Computed values

We ran PBEsol+D3(BJ) on SrSnHgO2Br2 (#8) (with the lattice vectors of SrSnHgO2Cl2) and found that its calculated band gap is 2.0 eV. We ran HSE06 on AuPd2 (#225) and found that its calculated band gap is 0.0 eV. When MgAs2O6 (P-31m) (-0.8% uniaxial strain along [11-20]) is calculated with HSE06, the volume is 10 Å³ per atom. We ran TASK on LiGaS2 (#122) and found that its calculated band gap is 4.7 eV. Experimentally, LiGaS2 (Pna21) has a band gap of 3.93 eV (300 K, optical absorption). When ScHfN (#187) is calculated with r2SCAN-L, the formation energy is -1.3 eV per atom. When Na2SrPbI6 (R3) is calculated with PBEsol (remark: without LO-TO splitting), the highest zone-center phonon is 141 cm⁻¹. We ran HISS on InGa2As3 (#119) and found that its calculated band gap is 1.2 eV. When Mg2KGaS4 (I-42m) is calculated with PBEsol, the calculated smallest direct gap is 2.604 eV. When Na2YAgI2Br4 (P1) is calculated with HSE06, the hole mass (harmonic mean over directions) is 1.137 m_e, the shear modulus (Hill average) is 5.98 GPa, the Young's modulus (Hill average) is 15.81 GPa, the highest zone-centre vibration of the computed cell is 198.8 cm⁻¹, the Poisson's ratio (Hill average) is 0.322 and the longitudinal speed of sound in a polycrystal is 2.405 km/s. We ran PBEsol on KLu2F7 (#65) and found that its electron effective mass is 0.56 electron masses. When CsRbLi2HfSe4 (P2) is calculated with optB86b-vdW (remark: doubtful: it includes the strain energy of another functional's geometry), the formation energy is -1.4 eV per atom. When Pd3Cu2Ge (#65) is calculated with r2SCAN, the lowest optical phonon at the zone centre (negative if imaginary) is 85.70 cm⁻¹. When SrCaCl4 (#65) is calculated with r2SCAN+SOC, the electron effective mass is 0.58 electron masses. We ran SCAN on C54 TiGe2 (#70) (-0.5% uniaxial strain parallel to [001]) and found that its density of states within about 0.2 eV of the Fermi level is 0.335 states/eV per atom, its energy relative to the unstrained cell is 0.415 meV/atom and its uniaxial stress, positive in tension is -1.376 GPa. We ran r2SCAN on Ti2ZrAl6 (P6/mmm) and found that its formation energy is -0.4 eV per atom. We ran r2SCAN on BeZnGeSiAs4 (#82) and found that its hole mass (harmonic mean over directions) is 0.187 m_e. When Al2CS (#115) is calculated with HSE06, the calculated smallest direct gap is 2.292 eV. When BiSbSeTe2 (#10) is calculated with rVV10, the volume is 33 Å³ per atom. We ran GFN1-xTB (tight binding) on Ge4C (#160) (+3% isotropic strain within the (0001) plane) and found that its density of states within about 0.2 eV of the Fermi level is 0.144 states/eV per atom, its energy relative to the unstrained cell is 15.96 meV/atom and its mean in-plane stress, positive in tension is 4.406 GPa. When ZrCoPtZn (F-43m) is calculated with PBEsol, the density of states within about 0.2 eV of the Fermi level is 0.449 states/eV per atom, the mean Fermi velocity is 3.970 10⁵ m/s, the spin polarisation near the Fermi level is 32.76 %, the shear modulus (Hill average) is 44.24 GPa, the Young's modulus (Hill average) is 122.5 GPa and the elastic constant C11 is 203.8 GPa. When LiTiRhGe (F-43m) is calculated with PBEsol, the lowest optical phonon at the zone centre (negative if imaginary) is 200.3 cm⁻¹, the mean electronic relative permittivity is 19.98, the long-wavelength refractive index (mean over directions) is 4.470 and the birefringence (extraordinary less ordinary index) is 0.000. When PInO3 (#36) is calculated with PBEsol, the elastic Debye temperature is 418.5 K. We ran r2SCAN on Cu2CdGeSeTe3 (Cm) (+1.5% biaxial strain in the (001) plane) and found that its lowest optical phonon at the zone centre (negative if imaginary) is 44.94 cm⁻¹. When CsRbGeBr3Cl (I4mm) is calculated with PBEsol (remark: doubtful: the cell and its end members may not have kept one structure), the energy of mixing from CsRbGeBr4 and CsRbGeCl4 in the I4mm structure is 11.82 meV/atom. When MgPt2In (#123) is calculated with HSE06, the lowest optical phonon at the zone centre (negative if imaginary) is 90.46 cm⁻¹. When SnPbGe3Si3 (#6) (+1% isotropic strain within the (001) plane) is calculated with PET-OMAD-S (machine-learned potential), the energy relative to the unstrained cell is 1.748 meV/atom and the mean in-plane stress, positive in tension is 1.129 GPa. We ran r2SCAN+D3(BJ)-ATM+SOC on IrRhPt10 (I4/mmm) and found that its volume is 15 Å³ per atom. We ran r2SCAN-L on Ta2NbWRu2 (Cmmm) and found that its density of states within about 0.2 eV of the Fermi level is 0.707 states/eV per atom. We ran PBEsol on Pt7Ni2 (#162) ((11-20) plane strained biaxially by +2.4%, remaining dimensions unchanged) (remark: without LO-TO splitting) and found that its highest zone-center phonon is 184 cm⁻¹. When Sr2GeAl7 (P-4m2) is calculated with LDA, the formation energy is -0.2 eV per atom. When PdSi2P3 (#44) (with the lattice vectors of NiSi2P3) is calculated with PBEsol, the calculated band gap is 0.0 eV. We ran TM on delafossite AgAlO2 (#166) ((10-10) plane strained biaxially by +2.4%, remaining dimensions unchanged) and found that its calculated band gap is 1.3 eV. Experimentally, unstrained AgAlO2 (3-layer polytype, R-3m) has a band gap of 3.2 eV (powder, diffuse reflectance).